DFT results

orthorhombic TaPt₃ (#59) by EAM (force field) → mean atomic volume 16.1 Å³/atom [measured: volume 15.39 Å³/atom (diffraction)]